HfZr3Se8 (P-3m1) by PET-OMAD-S+D3(BJ) (machine-learned potential) => cell volume per atom 22.6 Å3/atom
gallium aluminum phosphide (Ga$_{3}$AlP$_{4}$) (P1) by r2SCAN => computed width of the largest electronic gap close to E$_{F}$ 1.881 eV, computed gap between the highest occupied and lowest unoccupied levels 1.881 eV
HfNbCN (P-6m2) by r2SCAN => average DOS within approximately ±0.4 eV of the Fermi level 0.155 states/eV per atom
AlCl3, point defect Ge_Al in a sheet, 25% Ge doping by PBE => ionization energy 6.31 eV
InGaAlAs3 (P63mc), (10-10) surface, 10.6 Å film by r2SCAN => mean distance to the closest neighbouring atom 2.468 Å, film thickness measured between the outermost atomic centers 9.220 Å, shortest interatomic distance 2.358 Å
AsGaInP (I2$_{1}$2$_{1}$2$_{1}$) by PBEsol => cell volume per atom 23.9 Å3/atom
2H-MoTe2 (P63/mmc), Sb substituting for Te, 1 in 16 by PET-OMat-S (machine-learned potential) (remark: doubtful: it includes the strain energy of another functional's geometry) => substitution energy 0.93 eV
rutile (O$_{2}$Ti), (110) surface plane, slab thickness = 13.0 Å by PBE+U => ionization energy 7.22 eV; vs measured: ionisation energy = 8 eV ((110) face)
Heusler Fe$_{2}$SnTi, (110) surface plane, slab thickness = 8.4 Å by SevenNet-l3i5 (machine-learned potential) => surface energy per unit area 1.22 J/m^2
zinc-blende GaP (F-43m), neutral Ga-on-P antisite, 32-atom cell by PBEsol+D3(BJ) (remark: doubtful: the moment doesn't fit the electron count, so bands are partly filled on this k-mesh) => cell spin magnetic moment 0.888 μ_B, maximum site-projected spin moment 0.107 μ_B
GeO$_{6}$Si$_{2}$ (C2), Sb$_{\mathrm{Ge}}$ center, substitution level 1/4 by PBE => a 9.063 Å, b lattice parameter 4.992 Å, unit cell dimension c 5.615 Å, average distance from the impurity site to the 4 nearest atoms 1.986 Å, volume change per atom 3.381 %
Al$_{2}$GaNP$_{2}$ (P3m1), (11$\bar{2}$0) surface plane, slab thickness = 5.5 Å by PBE+D4 => ionization energy 5.34 eV
Ge$_{3}$O$_{8}$Si (P2), V$_{\mathrm{O}}^{×}$ center (site 2 of 4), relative to the pure elements, supercell of 24 atoms by PBE => formation enthalpy 3.99 eV
cadmium zinc telluride (CdZnTe$_{2}$) (P$\bar{4}$m2), V$_{\mathrm{Cd}}^{×}$ center, 32 atoms per supercell by PBEsol (remark: doubtful: the moment doesn't fit the electron count, so bands are partly filled on this k-mesh) => cell spin magnetic moment 0.617 μ_B, maximum site-projected spin moment 0.038 μ_B
C$_{2}$HfN$_{2}$Nb$_{3}$ (P$\bar{6}$m2), B$_{\mathrm{N}}$ center, substitution level 1/8 by PBE => average DOS within approximately ±0.4 eV of the Fermi level 0.378 states/eV per atom
W, (110) surface plane, slab thickness = 15.6 Å by PBEsol => mean distance to the closest neighbouring atom 2.696 Å, film thickness measured between the outermost atomic centers 13.23 Å, shortest interatomic distance 2.670 Å
MgO$_{3}$Si (C2/m), (001) surface plane, slab thickness = 22.1 Å by PBEsol => surface energy per unit area 1.58 J/m^2
2H-SiC (P63mc), (11-20) surface, 9.2 Å film, hydrogen-capped by LDA => conduction band minimum below the vacuum level 2.51 eV
CGe, V$_{\mathrm{C}}^{×}$ center in a sheet, 32 atoms per supercell by PBE (remark: doubtful) => ionization energy 4.37 eV
t-HfO$_{2}$, +2.25% biaxial strain in the (001) plane by PBE => computed width of the largest electronic gap close to E$_{F}$ 4.217 eV, computed gap between the highest occupied and lowest unoccupied levels 4.217 eV; vs measured: unstrained HfO2 (amorphous): band gap = 5.7 eV (electron energy loss spectroscopy)
Hf4Zr2Se11S, sheet by r2SCAN (remark: doubtful: it includes the strain energy of another functional's geometry) => enthalpy of mixing from the two-dimensional end members Hf$_{2}$ZrS$_{6}$ and Hf$_{2}$ZrSe$_{6}$ of the same structure type -0.588 meV/atom
Bi$_{4}$S$_{5}$Se (Pm) by r²SCAN+D4 => formation energy from the elements -0.48 eV/atom
MoReS$_{3}$Se (Pm), two-dimensional structure, 2L by LDA => average DOS within approximately ±0.2 eV of the Fermi level 0.539 states/eV per atom
CuPt-ordered GaInSb$_{2}$, (11$\bar{2}$0) surface plane, slab thickness = 6.7 Å by LDA => conduction band minimum below the vacuum level 4.74 eV
lithium iron nitride (LiFeN) (P6$_{3}$mc), (11$\bar{2}$0) surface plane, slab thickness = 7.3 Å by BLYP (remark: doubtful) => WF 2.98 eV
GeSe$_{4}$Sn, two-dimensional structure by PBE+D3(BJ) => conduction band minimum below the vacuum level 5.46 eV
manganese selenide (MnSe$_{2}$) (Pa$\bar{3}$), (001) surface plane, slab thickness = 5.8 Å by PBEsol (remark: not the ground state) => mean distance to the closest neighbouring atom 2.363 Å, film thickness measured between the outermost atomic centers 4.770 Å, shortest interatomic distance 2.345 Å
lithium gallium telluride (LiGaTe$_{2}$) (R3m), (11$\bar{2}$0) surface plane, slab thickness = 8.7 Å by optB86b-vdW => computed bandgap energy 1.03 eV; vs measured: bulk LiGaTe2 (chalcopyrite, I-42d): band gap = 2.31 eV
scandium indium nitride (Sc$_{5}$InN$_{6}$) (C2/m), V$_{\mathrm{N}}^{×}$ center (next to 1 In and 5 Sc), relative to the pure elements, supercell of 24 atoms by MACE-MPA-0 (machine-learned potential) => formation enthalpy 3.07 eV
manganese palladium germanide (MnPdGe) (P$\bar{6}$2m), (10$\bar{1}$0) surface plane, slab thickness = 4.1 Å by r2SCAN (remark: doubtful: it includes the strain energy of another functional's geometry) => surface energy per unit area 1.22 J/m^2
intermetallic NbW (Cmmm), (100) surface plane, slab thickness = 4.8 Å by PBE (remark: doubtful: it includes the strain energy of another functional's geometry) => surface energy per unit area 3.25 J/m^2
C$_{3}$Cd$_{2}$MgN$_{6}$ (C2/m) by PBEsol => hole effective mass (harmonic mean over directions) 0.869 m_0, G$_{VRH}$ 26.48 GPa, VRH Young's modulus 72.93 GPa, maximum phonon frequency at Γ (simulation cell) 2073 cm^-1, mixing enthalpy with respect to R$\bar{3}$m MgCN$_{2}$ and R$\bar{3}$m CdCN$_{2}$ 3.400 meV/atom, ν$_{VRH}$ 0.377